Calculated properties

Within DD-r2SCANH+SOC, BaLuO6I (P312) (+3% biaxial strain in the (0001) plane, other dimensions held) is found to have a calculated electronic band gap of 5.7 eV.

Within r2SCAN, AlLaH6 (Fm-3m) is found to have a lowest zone-centre optic mode frequency (negative when imaginary) of -291.0 1/cm.

Within HISS, Ag2In2Se3S (Pm) (remark: doubtful) is found to have a calculated electronic band gap of 0.4 eV.

Ni2CoSi3P6 (C2) was studied in PBEsol+DMFT, where its largest long-lived d-shell local moment in the paramagnetic state equals 0.352 Bohr magnetons, its maximum instantaneous local moment of a d shell equals 1.432 Bohr magnetons and its quasiparticle mass renormalisation equals 1.352.

Experiment gives BaF2 (Fm-3m) a band gap of 10.6 eV (probably a direct gap, at 298 K, by two-photon absorption). Within HSE06, BaF2 (P63/mmc) is found to have a calculated electronic band gap of 8.0 eV.

ordered Zn1.5Cd0.5OSe (C2) was studied in r2SCAN, where its mean separation ⟨d⟩ between selenium and its 4 closest neighbors equals 2.500 Å.

Ag4LiF5 (I4/m) was studied in r2SCAN, where its a equals 7.423 Å, its unit-cell parameter c equals 4.597 Å, its density equals 6.994 g/cm³ and its average nearest-neighbor distance equals 2.169 Å.

Within OFR2, CaYAgIn (F-43m) is found to have a ΔH_f of -0.4 eV atom⁻¹.

Experimentally, MgO (Fm-3m) has a band gap of 7.7 eV (approximate). MgO (I4/m) was studied in HSE06, where its calculated smallest direct gap equals 5.000 eV.

Within PET-MAD-S 1.6 (machine-learned potential), AlZnSiN3 (P21) is found to have a lowest zone-centre optic mode frequency (negative when imaginary) of 157.6 1/cm.

Within HSE12, Rh5Ta3 (Amm2) is found to have a calculated electronic band gap of 0.0 eV.

RuRh3Al4 (P4/mmm) was studied in PBEsol, where its average DOS within approximately ±0.2 eV of the Fermi level equals 0.224 states/eV per atom, its G_VRH equals 120.7 GPa, its modulus of elasticity (Hill average) equals 304.7 GPa, its elastic tensor component C11 equals 370.4 GPa, its elastic tensor component C12 equals 136.7 GPa and its elastic tensor component C13 equals 135.0 GPa.